DFT results

SbGa3Se6 [P2_1/m] was studied in GW (G0W0 from HSE06), where its calculated minimum vertical band gap equals 1.829 eV.
Experiment gives InAs (wurtzite, P63mc) a band gap of 0.44 eV (nanostructure, 300 K, polarized photocurrent spectroscopy). wurtzite indium arsenide [P6_3mc] (+2.25% shear strain between [0001] and [1-100]) was studied in r2SCAN0, where its calculated minimum vertical band gap equals 1.435 eV, its E_strained − E_unstrained equals 1.224 meV per atom and its shearing stress equals 0.629 GPa.
dolomite-type CdMgC2O6 [R-3] (-4.5% uniaxial strain along [11-20]) was studied in HSE06, where its calculated minimum vertical band gap equals 6.529 eV.
Within WC, NaCs2NF6 [Fm-3m] (at 9 GPa) is found to have a calculated minimum vertical band gap of 3.050 eV.
BiAgBa [P6_3/mmc] (+3% biaxial strain in the (11-20) plane, other dimensions held) was studied in PBE0 (remark: doubtful: the k-points may have missed a band edge, or a crossing of bands), where its calculated minimum vertical band gap equals 0.758 eV.
Ca4Zn2As2BiSb [Cm] was studied in PBEsol, where its calculated minimum vertical band gap equals 0.320 eV.
As measured, MgGeO3 (Pbca) has an optical gap of 5.68 eV (polycrystal, 295 K, diffuse reflectance). Within r2SCAN, perovskite MgGeO3 [Pnma] is found to have a calculated minimum vertical band gap of 3.881 eV.
Within HISS, C20H16Br2 [P-1] (-1.5% biaxial strain in the (001) plane) is found to have a calculated minimum vertical band gap of 4.660 eV.
Within LDA, WSrBa2O6 [C2/m] is found to have a calculated minimum vertical band gap of 2.984 eV.
CH3SiNO [Pnma] (+1% biaxial strain in the (001) plane) was studied in RS-DDH, where its calculated minimum vertical band gap equals 9.358 eV.
AuYOS [Cmme] (+2% biaxial strain in the (001) plane, other dimensions held) was studied in OFR2, where its calculated minimum vertical band gap equals 0.659 eV.
HfAg3NaTe4 [P-43m] was studied in M06-SX, where its calculated minimum vertical band gap equals 3.053 eV and its directionally averaged hole effective mass (harmonic mean) equals 0.464 m_e.
Within HSE06, lead metaniobate [Pmma] is found to have a calculated minimum vertical band gap of 3.654 eV and a median optical excitation energy of 6.658 eV.
An atomically thin sheet of AgSb2BiSe6 was studied in LDA, where its calculated minimum vertical band gap equals 0.425 eV.
Within HSE06, KZnP [P-6m2] (on the lattice of RbZnP) is found to have a calculated minimum vertical band gap of 1.208 eV, a Hill shear modulus of 20.95 GPa, an E_Hill of 51.06 GPa, an elastic constant C11 of 105.1 GPa, an elastic constant C12 of 29.59 GPa and an elastic constant C13 of -0.30 GPa.
Within evGW0@r2SCAN, Pb6S2SeTe3 [C2/m] is found to have a calculated minimum vertical band gap of 1.010 eV.